DFT results

compound & space group & case & method & remark & mean atomic volume [Å³/atom] & observed \\
\hline
CdMoZr$_{2}$ & P4/mmm, No. 123 & - & TM & - & 20 & - \\
CoNi$_{2}$RhRu$_{2}$ & Cm, No. 8 & pressure: 4 GPa & r2SCAN & doubtful & 12 & - \\
HfPtS$_{6}$Ti & P3m1, No. 156 & - & vdW-DF3-opt2 & - & 20 & - \\
CrF$_{6}$Sr & R$\bar{3}$m, No. 166 & - & LDA & - & 11 & volume = 12.52 Å³/atom (diffraction) \\
AgNaIn2Te4 & Pmm2 & - & PBEsol & - & 35 & - \\
CdCr2VO6 & R3 & R3 order with 100% unlike pairs & PET-OMat-S (machine-learned potential) & - & 11 & - \\
C$_{5}$H$_{9}$NO$_{3}$S & P1, No. 1 & pressure: 1.5 GPa & r2SCAN+D3(BJ) & - & 8 & C5H9NO3S (P1) at ambient pressure: volume = 9.70 Å³/atom (298 K, diffraction) \\
C$_{8}$H$_{8}$O$_{2}$S$_{2}$ & P$\bar{1}$, No. 2 & - & HSE06+D3 & - & 11 & volume = 10.90 Å³/atom (293 K, diffraction) \\
BaMg2LaMn & P4/mmm & - & PBEsol & doubtful & 29 & - \\
NiPW & P$\bar{6}$2m, No. 189 & uniaxially strained by -3.6% along [0001] & MACE-MPA-0 (machine-learned potential) & - & 12 & - \\
In3AlNAs3 & P3m1 & - & PBEsol & - & 23 & - \\
CuS$_{2}$Tl & P$\bar{4}$m2, No. 115 & - & r2SCAN & - & 22 & CuS2Tl (I-42d): volume = 21.87 Å³/atom (diffraction) \\